PBE gives Bi1 Ga1 O4 [P3₁21, trigonal] a lattice parameter a of 5.300 Å, a unit cell dimension c of 12.54 Å, a density of 5.598 g cm⁻³, an average nearest-neighbor distance of 1.892 Å, a shortest Bi–X distance (X in the first shell) of 2.026 Å and a maximum first-shell bond length around bismuth of 2.039 Å.
PBE gives Cu3 In2 Li1 [P3̄m1, trigonal] a lattice parameter a of 4.245 Å, a unit cell dimension c of 14.47 Å, a density of 6.280 g cm⁻³ and an average nearest-neighbor distance of 2.547 Å.
PBE gives Al2 In1 Ni1 [P2/m, monoclinic] a lattice parameter a of 5.287 Å, a b-axis length of 3.041 Å, a unit cell dimension c of 8.613 Å, a density of 5.572 g cm⁻³, an average nearest-neighbor distance of 2.634 Å and an angle β between the conventional lattice vectors a and c of 101.7 degrees.
PBE predicts that Tm9Mn4C [Cmcm] has a lattice parameter a of 8.929 Å, a b-axis length of 15.22 Å and a unit cell dimension c of 9.029 Å.
r2SCAN predicts that Ag1 Au1 S1 Se1 [R3m, rhombohedral] has a lattice parameter a of 4.045 Å, a unit cell dimension c of 20.22 Å, a density of 7.231 g cm⁻³ and an average nearest-neighbor distance of 2.429 Å.
r²SCAN+D3(BJ) predicts that Mo4 S3 Se5 [Cm, monoclinic] (+0.5% uniaxial strain along [010]) has a lattice parameter a of 11.24 Å, a b-axis length of 6.538 Å, a unit cell dimension c of 7.439 Å, a density of 6.175 g cm⁻³, an average nearest-neighbor distance of 2.452 Å and a shortest Mo–X distance (X in the first shell) of 2.398 Å.
PBE gives MoGa [P4/mmm] (at 3 GPa) a lattice parameter a of 2.715 Å, a unit cell dimension c of 4.100 Å, a density of 9.105 g cm⁻³, an average nearest-neighbor distance of 2.715 Å and a mean bond length between the Mo site and its 12 nearest neighbours of 2.777 Å.
Experimentally, HoCo4B (P6/mmm) has a = 4.978 Å (CeCo4B type, 298 K). PBE predicts that HoCo4B [P6/mmm] has a lattice parameter a of 4.993 Å and a unit cell dimension c of 6.817 Å.
r2SCAN gives N2 Nb1 Ta1 [C2/m, monoclinic] a lattice parameter a of 10.34 Å, a b-axis length of 3.106 Å, a unit cell dimension c of 5.452 Å, a density of 11.59 g cm⁻³, an average nearest-neighbor distance of 2.140 Å and an angle β between the conventional lattice vectors a and c of 98.61 degrees.
PBE predicts that C1 Ge4 Si3 Sn2 [P3m1, trigonal] (at 4 GPa) has a lattice parameter a of 3.870 Å, a unit cell dimension c of 16.37 Å, a density of 4.882 g cm⁻³, an average nearest-neighbor distance of 2.324 Å, a shortest Sn–X distance (X in the first shell) of 2.535 Å and a maximum first-shell bond length around tin of 2.614 Å.
In experiments on Ta (Im-3m), a = 3.3 Å (cubic) and the density is 16.6 g/cm³ (cubic). PBE gives bcc elemental tantalum a lattice parameter a of 3.316 Å, a density of 16.49 g cm⁻³ and an average nearest-neighbor distance of 2.871 Å.
PBE+D3(BJ) gives Hf3 S8 V1 [P2/m, monoclinic] (-1% uniaxial strain along [010]) a lattice parameter a of 6.120 Å, a b-axis length of 3.485 Å, a unit cell dimension c of 11.39 Å, a density of 5.762 g cm⁻³, an average nearest-neighbor distance of 2.477 Å and a shortest V–X distance (X in the first shell) of 2.411 Å.
PBEsol gives Nb3CN2 [C2/m] (-2.25% biaxial strain in the (001) plane) a lattice parameter a of 10.10 Å, a b-axis length of 3.042 Å, a unit cell dimension c of 8.864 Å, a density of 8.467 g cm⁻³, an average nearest-neighbor distance of 2.159 Å and a shortest C–X distance (X in the first shell) of 2.144 Å.
PBE gives Al1 Ga1 N2 [P3m1, trigonal] (-0.8% biaxial strain in the (0001) plane) a lattice parameter a of 3.146 Å, a unit cell dimension c of 5.162 Å, a density of 4.680 g cm⁻³, an average nearest-neighbor distance of 1.915 Å, a shortest Al–X distance (X in the first shell) of 1.905 Å and a maximum first-shell bond length around aluminum of 1.909 Å.
PBE gives BaSrHf2O6 [P4/mmm] (+0.8% biaxial strain in the (001) plane) a lattice parameter a of 4.199 Å, a unit cell dimension c of 8.300 Å, a density of 7.692 g cm⁻³, an average nearest-neighbor distance of 2.254 Å, a shortest Hf–X distance (X in the first shell) of 2.050 Å and a maximum first-shell bond length around hafnium of 2.100 Å.
In experiments on unstrained Ni2MnSn (L2_1 (Heusler), Fm-3m), a = 6.048 Å. PBEsol predicts that Heusler Ni2MnSn [Fm-3m] (+0.8% biaxial strain in the (111) plane) has a lattice parameter a of 5.981 Å, a density of 9.036 g cm⁻³, an average nearest-neighbor distance of 2.563 Å, a shortest Sn–X distance (X in the first shell) of 2.575 Å, a maximum first-shell bond length around tin of 2.595 Å and a strain component in the direction normal to (111) of -0.524 %.
Experiment gives SiO2 (cristobalite, P41212) at ambient pressure a density of 2.26 g/cm³ (X-ray density, phase in fly ash sintered at 1200 C, X-ray diffraction). Experiment gives SiO2 (low cristobalite, P43212) at ambient pressure a = 4.97, c = 6.93 Å. PBEsol gives alpha-cristobalite silicon(IV) oxide [P4₁2₁2, tetragonal] (at 12 GPa) a lattice parameter a of 4.548 Å, a unit cell dimension c of 6.033 Å, a density of 3.198 g cm⁻³, an average nearest-neighbor distance of 1.613 Å, a shortest O–X distance (X in the first shell) of 1.613 Å and a maximum first-shell bond length around oxygen of 1.620 Å.
PBE predicts that GdPtHgCd [F-43m] (+1.6% uniaxial strain along [111]) has a lattice parameter a of 7.051 Å, a density of 12.61 g cm⁻³, an average nearest-neighbor distance of 3.030 Å, a shortest Pt–X distance (X in the first shell) of 3.018 Å, a maximum first-shell bond length around platinum of 3.157 Å and a mean transverse normal strain of -0.617 %.
Experimentally, MgLa2TiO6 (P21/c) has a = 5.564 Å (powder XRD, on the paper's own axes). PBEsol predicts that double perovskite MgLa₂TiO₆ (+0.8% uniaxial strain along [100]) has a lattice parameter a of 5.568 Å, a b-axis length of 5.558 Å, a unit cell dimension c of 9.576 Å, a density of 6.134 g cm⁻³, an average nearest-neighbor distance of 2.054 Å and a shortest La–X distance (X in the first shell) of 2.386 Å.
When B1 Re3 (Cmcm) is measured, a = 2.89, b = 9.313, c = 7.258 Å (diffraction, on the paper's own axes). When B1 Re3 (orthorhombic, Cmcm) at ambient pressure is measured, the density is 19.36 g/cm³ (theoretical density from lattice). r2SCAN predicts that B1 Re3 [Cmcm, orthorhombic] (at 5 GPa) has a lattice parameter a of 2.886 Å, a b-axis length of 9.317 Å, a unit cell dimension c of 7.257 Å, a density of 19.38 g cm⁻³, an average nearest-neighbor distance of 2.220 Å and a shortest Re–X distance (X in the first shell) of 2.206 Å.
r2SCAN gives K3SbCl6 [Fm-3m] a lattice parameter a of 11.11 Å, a density of 2.190 g cm⁻³ and an average nearest-neighbor distance of 2.920 Å.
PBE predicts that C1 Nb2 Si1 [Pmmn, orthorhombic] (at 3 GPa) has a lattice parameter a of 3.103 Å, a b-axis length of 4.754 Å, a unit cell dimension c of 7.602 Å, a density of 6.692 g cm⁻³, an average nearest-neighbor distance of 2.241 Å and a shortest Nb–X distance (X in the first shell) of 2.114 Å.
PBE gives Sr2TiHfO6 [Amm2] a lattice parameter a of 8.001 Å, a b-axis length of 5.765 Å, a unit cell dimension c of 5.819 Å, a density of 6.156 g cm⁻³ and an average nearest-neighbor distance of 2.087 Å.
LDA gives N3 Nb1 Ta1 V1 [P3m1, trigonal] (+1% uniaxial strain along [1-100]) a lattice parameter a of 2.877 Å, a unit cell dimension c of 8.296 Å, a density of 10.31 g cm⁻³, an average nearest-neighbor distance of 2.137 Å, a shortest V–X distance (X in the first shell) of 2.085 Å and a maximum first-shell bond length around vanadium of 2.104 Å.
PBE+D3(BJ) predicts that Hf3 S8 Zr1 [C2/m, monoclinic] (+1% uniaxial strain along [001]) has a lattice parameter a of 23.81 Å, a b-axis length of 3.602 Å, a unit cell dimension c of 6.308 Å, a density of 5.625 g cm⁻³, an average nearest-neighbor distance of 2.539 Å and a shortest Hf–X distance (X in the first shell) of 2.536 Å.
Experiment gives La1 Ru3 Si2 (P6/mmm) a = 5.676, c = 3.558 Å (powder XRD at room temperature). PBEsol predicts that La1 Ru3 Si2 [P6/mmm, hexagonal] has a lattice parameter a of 5.625 Å, a unit cell dimension c of 3.573 Å, a density of 8.449 g cm⁻³, an average nearest-neighbor distance of 2.553 Å, a shortest Ru–X distance (X in the first shell) of 2.414 Å and a maximum first-shell bond length around ruthenium of 2.414 Å.
When Fe2 P2 Sr1 (I4/mmm) at ambient pressure is measured, a = 3.825, c = 11.612 Å (crystal structure determination). PBEsol gives Fe2 P2 Sr1 [I4/mmm, tetragonal] (at 2.5 GPa) a lattice parameter a of 3.771 Å, a unit cell dimension c of 10.84 Å, a density of 5.631 g cm⁻³, an average nearest-neighbor distance of 2.361 Å and a mean bond length between the Sr site and its 22 nearest neighbours of 3.367 Å.
PBEsol predicts that Sr2CuSbO6 [Fm-3m] has a lattice parameter a of 7.879 Å, a density of 6.199 g cm⁻³ and an average nearest-neighbor distance of 2.126 Å.
PBE predicts that Co11 Er1 Ti1 [Imm2, orthorhombic] has a lattice parameter a of 4.663 Å, a b-axis length of 8.315 Å and a unit cell dimension c of 8.297 Å.
PBE+D3(BJ) predicts that Nb3 S4 Se4 Ta1 [P3m1, trigonal] (+3.6% biaxial strain in the (0001) plane) has a lattice parameter a of 3.485 Å, a unit cell dimension c of 23.97 Å, a density of 5.952 g cm⁻³, an average nearest-neighbor distance of 2.545 Å, a shortest Se–X distance (X in the first shell) of 2.605 Å and a maximum first-shell bond length around selenium of 2.635 Å.
PBE+D3(BJ) gives Ga1 In1 Se1 Te1 [P6̄m2, hexagonal] a lattice parameter a of 4.054 Å, a unit cell dimension c of 16.60 Å, a density of 5.498 g cm⁻³, an average nearest-neighbor distance of 2.646 Å, a shortest Te–X distance (X in the first shell) of 2.796 Å and a maximum first-shell bond length around tellurium of 2.796 Å.
PBEsol predicts that Ge3 N8 Si3 [P6̄, hexagonal] has a lattice parameter a of 7.835 Å, a unit cell dimension c of 2.995 Å, a density of 4.320 g cm⁻³, an average nearest-neighbor distance of 1.766 Å, a shortest N–X distance (X in the first shell) of 1.736 Å and a maximum first-shell bond length around nitrogen of 1.856 Å.